Computed values

Formula	Space group	Case	Functional	V/N [Å^3/atom]	experiment
PbNb₅	Cmmm	under biaxial strain of +1% in the (010) plane	HSE06	19	-
CsCl-type cobalt monosilicide	Pm3̄m	under biaxial strain of -3% in the (001) plane	WC	11	-
211 MAX phase AlNb₂C	-	-	PBEsol	14	-
C₁₄H₁₂F₄I₂N₂	P2₁/c	-	PET-MAD-S 1.6+D3(BJ) (machine-learned potential)	12	volume = 12.43 Å³/atom (123 K, diffraction)
Al₄In₂As₅P	P3m1	-	HSE06	24	-
Cs2TlCl5	I4mm	-1.5% uniaxial strain along [110]	PET-OMat-S (machine-learned potential)	40	unstrained Cs2TlCl5 (Pnma): volume = 32.49 Å³/atom (diffraction)
LiAlSiGeO6	P2	+1% biaxial strain in the (010) plane	PBEsol	14	-
Mo₂WS₂Se₄	Cm	under biaxial strain of -3.6% in the (001) plane	GFN1-xTB (tight binding)	18	-
CsCl-type ZnLu	-	under biaxial strain of -0.8% in the (001) plane	r²SCAN	21	unstrained ZnLu (Pm-3m): volume = 21.27 Å³/atom (diffraction)
C2N2O6S2	C2/c	at 6 GPa	HSE06+D3(BJ)	11	-
Ca2Au5Al2	P4/mmm	-1% biaxial strain in the (100) plane	PBEsol	20	-
Ga2PAs	P3m1	-	GFN1-xTB (tight binding)	23	-
W₂La₈Te₄SeS	C2/m	-	HSE06	32	-
AlSnMg₆	P4/mmm	-	PBEsol	21	-
cobalt sesquioxide	Ia3̄	-	r²SCAN	9	-
C8H10	P21/c	at 3 GPa	PET-OMat-S+D3(BJ) (machine-learned potential)	7	C8H10 (P21/c) at ambient pressure: volume = 9.18 Å³/atom (160 K, diffraction)
Ni₂FeMn₃	P4/mmm	-	PBEsol	11	-
Pt₂La₈Se₂TeS₃	C2/m	under biaxial strain of -1.5% in the (100) plane	PET-OMAD-S (machine-learned potential)	26	-
Ca₆LiNa₂N₃Se₃	C2/m	under biaxial strain of +3% in the (100) plane	PBEsol	20	-
CdGePAs	P1	-	HSE06	24	-
Ir₄WMo₃Zr₄Hf₄	P4̄3m	-	PET-MAD-S 1.6 (machine-learned potential)	18	-
Ba3SrTa2O9	P63/m	+1.6% biaxial strain in the (0001) plane	SevenNet-l3i5 (machine-learned potential)	17	unstrained Ba3SrTa2O9 (P63/m): volume = 16.35 Å³/atom (diffraction)
Ag₂TlCsBr₄	I222	-	PBEsol	34	-
GeSi7	R-3m	+1.6% biaxial strain in the (0001) plane	HSE06	22	-